Crystal & Symmetry & Case & experimental value & Functional & Remark & Result \\
\hline
CsCuF$_{3}$ & P4/mbm, tetragonal & - & - & PBEsol+U & - & magnetic moment 0.20 μB per atom \\
C$_{9}$H$_{9}$NO$_{2}$ & P$\bar{1}$, triclinic & +2.4% biaxial strain in (001), no Poisson relaxation & - & r²SCAN+D3(BJ) & - & electron effective mass 1.56 electron masses \\
MgPb$_{5}$Se$_{6}$ & C2/m, monoclinic & - & - & PET-OMat-S (machine-learned potential) & - & formation energy -0.65 eV per atom \\
AgMgPt$_{4}$ & F$\bar{4}$3m, cubic & - & - & PET-OMat-S (machine-learned potential) & without LO-TO splitting & highest zone-center phonon 254 cm⁻¹ \\
ordered Mo$_{0.5}$W$_{0.5}$S$_{1.75}$Te$_{0.25}$ & P3m1, trigonal & [11$\bar{2}$0] axis strained by +1.6%, remaining dimensions unchanged & - & GFN1-xTB (tight binding) & - & electron effective mass 0.56 electron masses \\
zinc-blende ZnS & F-43m & - & band gap = 3.84 eV (β, zincblende) & HISS & - & calculated smallest direct gap 3.930 eV; energy relative to the P3m1 structure -1.97 meV/atom \\
CrPt$_{14}$V & Imm2, orthorhombic & - & - & SevenNet-0 (machine-learned potential) & - & volume 15.3 Å³ per atom \\
Mg$_{5}$S$_{4}$Te$_{2}$Zn & P3m1, trigonal & - & - & PET-MAD-S 1.6+D3(BJ) (machine-learned potential) & - & lowest optical phonon at the zone centre (negative if imaginary) 25.80 cm⁻¹ \\
cadmium diarsenide & Pna2$_{1}$, orthorhombic & - & - & GGA-PBEsol & - & volume 27.0 Å³ per atom \\
Mg$_{2}$Se$_{4}$Si & Fd$\bar{3}$m, cubic & - & - & DFT-LDA & doubtful: the gap is so narrow that the bands may be crossed or inverted & calculated smallest direct gap 0.112 eV \\
cubic O$_{6}$Pb$_{2}$ScTa & - & pressure: 6 GPa & - & MVS & - & electron effective mass 0.27 electron masses \\
Ga$_{2}$Mn$_{2}$Y & P4/nmm, tetragonal & - & - & r2SCAN meta-GGA & - & magnetic moment 1.44 μB per atom \\
Cs2CrClBr5 & I4mm & spins ferromagnetic & - & GGA-PBEsol & - & calculated band gap 0.00 eV \\
galena (PbS) & Fm-3m & - & band gap = 0.41 eV (powder, diffuse reflectance) & r2SCAN meta-GGA & - & calculated band gap 0.70 eV \\
Co$_{4}$Ga$_{3}$Ge & R3, rhombohedral & - & - & r2SCAN meta-GGA & doubtful & formation energy -0.14 eV per atom \\
Ni$_{2}$P$_{2}$Zr & I4/mmm, tetragonal & - & - & HSE06 hybrid DFT & - & density of states within about 0.2 eV of the Fermi level 0.186 states/eV per atom \\
Fe$_{3}$Si$_{4}$ & C2/m, monoclinic & ferromagnetic & - & SCAN & doubtful: it includes the strain energy of another functional's geometry & formation energy -0.15 eV per atom \\
Al$_{3}$CoCu$_{2}$LiScTa & Pm, monoclinic & +1.6% biaxial strain in (001), no Poisson relaxation & - & GGA-PBEsol & - & calculated band gap 0.00 eV \\
Rb3K2LiSb2 & R-3m & - & - & PET-OMat-S+D3(BJ) (machine-learned potential) & - & bulk modulus 14 GPa \\
Ag$_{4}$Pt$_{4}$ScY$_{3}$ & Cm, monoclinic & uniaxially strained by +2.4% along [100] & - & HSE06 hybrid DFT & - & volume 20.0 Å³ per atom \\
Mg$_{4}$MnSe$_{4}$Te & I$\bar{4}$, tetragonal & - & - & TM & doubtful: it includes the strain energy of another functional's geometry & formation energy -0.98 eV per atom \\
CoPtF6 & P-31c & - & - & GGA-PBEsol & - & shear modulus (Hill average) 32.53 GPa; Young's modulus (Hill average) 84.40 GPa; elastic constant C11 94.23 GPa; elastic constant C12 44.64 GPa; elastic constant C13 59.83 GPa; elastic constant C33 118.2 GPa \\
IrC$_{6}$N$_{6}$H$_{3}$ & P$\bar{3}$1m, trigonal & - & - & r2SCAN meta-GGA & - & volume 13.7 Å³ per atom \\
Cs$_{2}$LuScSe$_{4}$ & R$\bar{3}$m, rhombohedral & - & - & r2SCAN meta-GGA & - & hole mass (harmonic mean over directions) 0.447 m_e; shear modulus (Hill average) 25.35 GPa; Young's modulus (Hill average) 63.05 GPa; elastic constant C11 74.96 GPa; elastic constant C12 21.19 GPa \\